Simulation summary

According to LDA, Au (space group #225) has an atomic volume of 16.8 Å³ per atom. Experimentally, Au (Fm-3m) has a volume of 16.96 Å³/atom (diffraction).